Task: estimate the PBE result for Ca2Mn6As5 [I4/mmm].
Answer: maximum site-projected spin moment 2.240 μ_B

Q: What does PBE+U give for hexagonal Gd2 Ni12 P7 [P6̄, No. 174]?
A: The maximum site-projected spin moment is 6.900 μ_B.

Task: estimate the PBEsol result for chromite (FeCr₂O₄) (+1% biaxial strain in the (001) plane).
Answer: maximum site-projected spin moment 3.031 μ_B, strain-induced change in total energy 1.574 meV per atom and mean in-plane stress σ∥ (positive = tensile) 2.429 GPa

Q: What does HSEsol give for monoclinic Se4 V1 Zr1 [Pc, No. 7] (+1.6% biaxial strain in the (001) plane)?
A: The maximum site-projected spin moment is 1.759 μ_B.

Task: estimate the PBE0 result for rhombohedral silver chromium diselenide [R3m, No. 160].
Answer: maximum site-projected spin moment 3.015 μ_B
In the lab, it shows an ordered moment of 2.55 μB (for Cr, powder neutron diffraction).

Task: estimate the r²SCAN result for rhombohedral Cr1 K1 O4 Sb1 [R3̄, No. 148].
Answer: maximum site-projected spin moment 2.870 μ_B

Task: estimate the r²SCAN+rVV10 result for LiFeO2 [R3m] (remark: not the ground state).
Answer: maximum site-projected spin moment 4.092 μ_B
Experimentally, LiFeO2 (tetragonal, I41/amd) has an ordered moment of 4.5 μB (for Fe, 77 K).

Q: What does r²SCAN give for cubic Ba2 Ir1 O6 Sr1 [Fm3̄m, No. 225] (-3% uniaxial strain along [001]) (remark: not the ground state)?
A: The maximum site-projected spin moment is 1.648 μ_B.

Task: estimate the HSE06 result for tetragonal Br1 H5 K2 Os1 [I4mm, No. 107] (remark: not the ground state).
Answer: maximum site-projected spin moment 1.321 μ_B

Task: estimate the optB86b-vdW+U result for monoclinic Co1 H2 O2 [C2/m, No. 12].
Answer: maximum site-projected spin moment 2.733 μ_B

Q: What does PBE+U give for tetragonal Cu1 F6 K2 Mn1 [P4mm, No. 99]?
A: The maximum site-projected spin moment is 4.600 μ_B.

Task: estimate the PBE result for Co20Al3B6 [Fm-3m].
Answer: maximum site-projected spin moment 1.160 μ_B
In experiments on it, the ordered moment is 0.6 μB (for Co, thermomagnetic measurement).

Task: estimate the PBE+U result for trigonal K6 Mn2 Na8 O9 [P3̄, No. 147].
Answer: maximum site-projected spin moment 4.520 μ_B

Task: estimate the optB86b-vdW result for rhombohedral lanthanum ferrite [R3̄c, No. 167] (spins alternating (0001) planes).
Answer: maximum site-projected spin moment 3.661 μ_B and energy difference E − E(FM start) 65.88 meV per Fe atom
As measured, LaFeO3 (Pnma) has an ordered moment of 4.6 μB (for Fe).

Q: What does LDA+U give for rhombohedral Ag1 C2 Fe1 O6 [R3̄, No. 148] (-3% uniaxial strain along [0001]) (remark: not the ground state)?
A: The maximum site-projected spin moment is 4.224 μ_B.

Q: What does PBEsol give for monoclinic Hf2 Nb1 O8 Ti1 [P2, No. 3] (+0.75% uniaxial strain along [010])?
A: The maximum site-projected spin moment is 0.421 μ_B, the strain-induced change in total energy is 0.165 meV per atom and the uniaxial normal stress (compression negative) is 0.840 GPa.